ordered Sn₀.₃₇₅Si₀.₆₂₅ in Pm / DFT (PBE) / atomic volume 25.8 Å³/atom
TiMo₃CN₃ in P3m1 / AM05 / density of electronic states g(E) within roughly 0.2 eV on either side of the Fermi level 0.315 states/eV per atom
Hg₂PbS₂Se in I-4m2 / hybrid DFT (HSE06) / calculated band gap 1.10 eV
LaSc₃N₄ in Cmmm, P-1 order / DFT (PBEsol) (remark: doubtful: it includes the strain energy of another functional's geometry) / heat of formation -1.96 eV per atom
Cd5ZnS2Se4 in P3m1 / PET-OMat-S (machine-learned potential) / softest optical mode frequency at q = 0 (negative if unstable) 23.95 cm-1
BaPbF₆ in R-3m / SevenNet-0 (machine-learned potential) / G_VRH 12.29 GPa / aggregate Young's modulus Y (VRH) 33.76 GPa / elastic stiffness constant C11 61.71 GPa / elastic stiffness constant C12 43.01 GPa / elastic stiffness constant C13 26.49 GPa / elastic stiffness constant C33 86.11 GPa
rhombohedral BiFeO₃, -3% biaxial strain in the (10-10) plane / DFT (PBE) (remark: not the ground state) / length of lattice vector c 13.46 Å / ρ 8.671 g cm⁻³ / mean distance to the closest neighbouring atom 2.047 Å / longest Bi–X distance (X = first-shell neighbor) 2.502 Å / strain along the (10-10) plane normal 2.494 %; vs experiment: unstrained BiFeO3 (R3c): density 8.4 g/cm³; unstrained BiFeO3 (R3c): a = 5.58, c = 13.872 Å (295 K, diffraction)
SnPb2S3 in I4/mmm, +1.5% uniaxial strain along [001], other dimensions held / DFT-LDA / energy difference ΔE with respect to the unstrained lattice 2.635 meV per atom / tension-positive uniaxial stress 2.252 GPa
Ti5CN4 in R-3m, on the lattice of Hf5CN4 / DFT-LDA / mean distance to the closest neighbouring atom 2.231 Å / mean distance between the titanium site and the 6 closest atoms 2.245 Å
SnGeSi₂O₈ in P3, at 4 GPa / DFT (r2SCAN) / electron effective mass m* 0.56 m0
Ru2B3 in P63/mmc, +0.5% biaxial strain in the (0001) plane / DFT (r2SCAN) / density of electronic states g(E) within roughly 0.2 eV on either side of the Fermi level 0.193 states/eV per atom / energy difference ΔE with respect to the unstrained lattice 0.960 meV per atom / mean biaxial stress (tension positive) 3.049 GPa
PtPdAu₂ in P2/m, +1.5% uniaxial strain along [100], other dimensions held / DFT (PBEsol) (remark: doubtful) / energy difference ΔE with respect to the unstrained lattice 3.212 meV per atom
Mg₃Cd₃SeTe₅ in P3m1, +1.2% biaxial strain in the (10-10) plane / DFT (r2SCAN) / harmonic mean of the directional hole effective masses 0.369 m0 / energy difference ΔE with respect to the unstrained lattice 1.684 meV per atom / mean biaxial stress (tension positive) 0.726 GPa
ordered In₀.₇₅Ga₀.₂₅N in P3m1, +1.5% biaxial strain in the (0001) plane / hybrid DFT (HSE06) / calculated band gap 0.99 eV
Sc₂AlGaO₆ in Cm, +1.2% biaxial strain in the (010) plane / PET-OMat-S (machine-learned potential) / atomic volume 11.5 Å³/atom
L12 Ni₃Fe / TPSS / density of electronic states g(E) within roughly 0.2 eV on either side of the Fermi level 0.724 states/eV per atom / Fermi-surface average of vF 3.063 10⁵ m/s / degree of spin polarisation around EF -58.77 % / largest local magnetic moment (spin contribution) 2.892 μB; vs experiment: ordered moment 3 μB (for Fe, ordered alloy, approximate value, neutron scattering)
Cs₂TlNiF₆ in Fm-3m / PET-OMat-S (machine-learned potential) / softest optical mode frequency at q = 0 (negative if unstable) 66.17 cm-1
ordered AlSe₀.₅S₀.₅ in P-6m2, +3% biaxial strain in the (0001) plane / PBE+D3(BJ) / calculated direct band gap 1.708 eV
Zr₂SSe₂Te, two-dimensional crystal, +1% biaxial strain in its plane / WC (remark: doubtful) / density of electronic states g(E) within roughly 0.2 eV on either side of the Fermi level 0.099 states/eV per atom
WTe₂, two-dimensional crystal, +3% uniaxial strain in its plane, at right angles to a shortest lattice vector / optB86b-vdW / density of electronic states g(E) within roughly 0.2 eV on either side of the Fermi level 0.229 states/eV per atom
ordered Ga₀.₄Al₀.₆Sb in Cm, -1.5% biaxial strain in the (001) plane / PBEsol+D3 / calculated direct band gap 0.658 eV
ZrNbTi₂Si₄ in Cmmm / optB88-vdW / heat of formation -0.42 eV per atom
Ba₂SrTi₃O₉ in Pm / rigid-ion Morse (force field) (remark: doubtful) / atomic volume 12.6 Å³/atom
TaWMoP₃ in Amm2, +1.2% uniaxial strain along [100] / DFT (PBEsol) / longest W–X distance (X = first-shell neighbor) 2.471 Å / average lateral strain -0.435 %